## orthorhombic aluminum chloride oxide (AlOCl) (space group No. 59)
PBEsol results
theoretical band gap: 5.7 eV

## barringerite (diiron phosphide)
r2SCAN results
magnetic moment: 1.0 μB per atom
experimental value: saturation moment per atom = 0.98 μB (single crystal, 4.2 K, magnetization along the principal axes)

## L12 Rh<sub>3</sub>Th
rev-vdW-DF2 results
magnetic moment: 0.0 μB per atom

## rock salt stannous telluride
rVV10 results
volume: 34 Å³ per atom
experimental value: volume = 31.11 Å³/atom (diffraction)

## cubic zirconium(IV) carbide
LAK results
longitudinal speed of sound: 8.38 km/s
transverse speed of sound: 5.15 km/s
Debye temperature: 713 K
experimental value: longitudinal speed of sound = 8.24 km/s (298 K), Debye temperature = 699 K (experimental value quoted from Chang)

## C1b SnPtMn
rVV10 results
spin moment of Mn: 3.69 μB
experimental value: ordered moment = 3.52 μB (cubic half-Heusler, for Mn, 2 K, powder neutron diffraction)

## Ta3N5 (space group Cmcm)
PET-OMAD, harmonic, on a structure that the potential relaxed and DFT didn't results
remark: without LO-TO splitting
highest zone-center phonon: 883 cm⁻¹
experimental value: Ta3N5 (orthorhombic Ta3N5, Cmcm): highest zone-centre phonon = 910 cm⁻¹ (film, 300 K, Raman spectroscopy)

## C14 Laves phase Fe<sub>2</sub>Ta
AM05 results
spin moment of Ta: 0.07 μB
spin moment of Fe: 0.67 μB

## cubic scandium(III) fluoride (ScF<sub>3</sub>) (space group No. 221)
SCAN results
elastic constant C33: 275 GPa
elastic constant C44: 19.3 GPa
elastic constant C66: 19.3 GPa

## cubic Sn<sub>2</sub>Ir (space group No. 225)
optB86b-vdW results
volume: 22 Å³ per atom
experimental value: volume = 21.22 Å³/atom (diffraction)

## tetragonal thorium oxide selenide (ThOSe) (space group No. 129)
SCAN results
formation energy: -3.2 eV per atom

## rutile MnF2 (space group P42/mnm)
MS2 results
volume: 13 Å³ per atom
experimental value: volume = 13.11 Å³/atom (diffraction)